First-principles data

Calculations on In<sub>8</sub>AuAg<sub>3</sub> (space group Ibam, #72) with hybrid DFT (HSE06) yield an average volume per atom of 22.7 A^3/atom.
With DFT (PBEsol), we obtain for MgMnIn4Se5S3 (space group P1) an average volume per atom of 23.9 A^3/atom.
With DFT (PBEsol), we obtain for Hf2Ag7Au (space group Amm2) (remark: doubtful: it relaxed to a cell whose proportions differ from the given one's by over 8%) an average volume per atom of 17.6 A^3/atom.
With SevenNet-l3i5 (machine-learned potential), we obtain for PtCoGe (space group P3m1) an average volume per atom of 13.9 A^3/atom.
Calculations on VZrHf<sub>2</sub>N<sub>4</sub> (space group R3m, #160) with PET-MAD-S 1.6 (machine-learned potential) yield an average volume per atom of 11.0 A^3/atom.
Calculations on LaCO<sub>3</sub>F (space group P-62m, #189) with DFT (r2SCAN) yield an average volume per atom of 12.4 A^3/atom.
Calculations on B6P (space group R-3m) with DFT (PBEsol) yield an average volume per atom of 8.7 A^3/atom.
With DFT (PBEsol), we obtain for Cr<sub>3</sub>WTi<sub>2</sub> (space group P4/mmm, #123) an average volume per atom of 13.4 A^3/atom.
Calculations on Ga<sub>2</sub>LaSi<sub>2</sub> (space group P-3m1, #164) with DFT (PBEsol) yield an average volume per atom of 21.2 A^3/atom.
With DFT (r2SCAN), we obtain for CrMo<sub>4</sub>Nb (space group P4/mmm, #123) an average volume per atom of 15.3 A^3/atom.
With MACE-MPA-0 (machine-learned potential), we obtain for BaSbAsP (space group C2, #5) an average volume per atom of 29.8 A^3/atom.
With WC, we obtain for Al₂TeSSe (space group Cc) an average volume per atom of 28.3 A^3/atom.
With PET-OMAD-S (machine-learned potential), we obtain for V<sub>5</sub>Ta (space group P2/m, #10) an average volume per atom of 13.8 A^3/atom.
With DFT (PBEsol), we obtain for ReCr2O6 (space group P42/mnm) an average volume per atom of 10.0 A^3/atom. Experiment gives it a volume of 10.22 Å³/atom (diffraction).
Calculations on CdMgRbCsSb<sub>2</sub> (space group Pmm2, #25) with DFT (LDA) yield an average volume per atom of 33.2 A^3/atom.
Calculations on K2S3 (space group Cmc21) with DFT (r2SCAN) yield an average volume per atom of 27.3 A^3/atom. In the lab, it shows a volume of 27.08 Å³/atom (diffraction).
Calculations on Cs2CaI3Cl (space group Immm) with PET-MAD-S 1.6 (machine-learned potential) yield an average volume per atom of 46.5 A^3/atom.
With DFT (r2SCAN), we obtain for gamma-caesium lead triiodide (space group Pnma, #62) an average volume per atom of 46.6 A^3/atom. As measured, it has a volume of 44.39 Å³/atom (293 K, diffraction).
Calculations on BiSb<sub>3</sub>O<sub>2</sub>S<sub>4</sub> (space group Cm, #8) with SevenNet-0 (machine-learned potential) yield an average volume per atom of 23.9 A^3/atom.
Calculations on Ga<sub>2</sub>Al<sub>4</sub>FeY<sub>2</sub> (space group I4/mmm, #139) with hybrid DFT (HSE06) (remark: doubtful) yield an average volume per atom of 18.5 A^3/atom.
Calculations on Mo<sub>2</sub>W<sub>3</sub>S<sub>10</sub> (space group Cm, #8) with rVV10 yield an average volume per atom of 18.5 A^3/atom.
Calculations on Sn<sub>4</sub>TiS<sub>9</sub>Se (space group Cm, #8) with r²SCAN+D3(BJ) yield an average volume per atom of 22.7 A^3/atom.
With SevenNet-0 (machine-learned potential), we obtain for Ga8Sn (space group I4/mmm) an average volume per atom of 20.2 A^3/atom.
Calculations on IrCo<sub>3</sub>Nb<sub>4</sub> (space group Pm, #6) with MACE-MPA-0 (machine-learned potential) yield an average volume per atom of 15.1 A^3/atom.